r²SCAN predicts that V3Sc2Na3O12 garnet has a computed bandgap of 3.60 eV.
HSE predicts that PbSr2Cs3Br9 (space group P-3m1) has a computed bandgap of 4.84 eV.
HSE gives KReF6 (space group R-3m) a computed bandgap of 1.79 eV.
HSE gives Ac2Ce3LaN6 (space group C2/m) a computed bandgap of 0.00 eV.
HSE predicts that UBi2BaS6 (space group R-3) has a computed bandgap of 2.37 eV.
Measurements on TiCu2K2S4 (P42/mcm) find a band gap of 2.04 eV (optical absorption). r²SCAN gives TiCu2K2S4 (space group P42/mcm) a computed bandgap of 1.83 eV.
HSE predicts that BaSiAs3 (space group P1) has a computed bandgap of 0.00 eV.
HSE gives AgK2CsCl4 (space group Cmcm) a computed bandgap of 4.81 eV.
HSE predicts that ScCuCaSe3 (space group Cmcm) has a computed bandgap of 1.51 eV.
HSE gives Sc2Ag3YS6 (space group C2/m) a computed bandgap of 2.67 eV.
r²SCAN+rVV10 predicts that C19H24N4O2 (space group P1) has a computed bandgap of 3.94 eV.
r²SCAN gives AgP3O9 (space group C2221) a computed bandgap of 0.62 eV.
r²SCAN+rVV10 predicts that C10H16BrN2O2S4Sb (space group P-1) has a computed bandgap of 3.08 eV.
r²SCAN gives Ge13Si16P3 (space group P1) a computed bandgap of 0.00 eV.
HSE predicts that InMgYCl6 (space group P-31c) has a computed bandgap of 4.48 eV.
HSE gives C2H6NaO3PSe (space group P21/c) a computed bandgap of 5.16 eV.
r²SCAN+rVV10 predicts that La6GeSe5 (space group C2/m) has a computed bandgap of 0.00 eV.
HSE gives TmPtP (space group P-6m2) (remark: 4f levels left out) a computed bandgap of 0.00 eV.
HSE gives RbMoO6As (space group Fddd) a computed bandgap of 4.20 eV.
HSE gives VNpI6 (space group P-31m) a computed bandgap of 1.74 eV.
HSE gives RuBa3O6 (space group C2/m) a computed bandgap of 1.19 eV.
r²SCAN gives Zn3Au2Cu3 (space group Pmmm) a computed bandgap of 0.00 eV.
HSE gives La2GeTe (space group R-3m) a computed bandgap of 0.00 eV.
HSE predicts that ZrGeTe3Se (space group Cmc21) has a computed bandgap of 0.92 eV.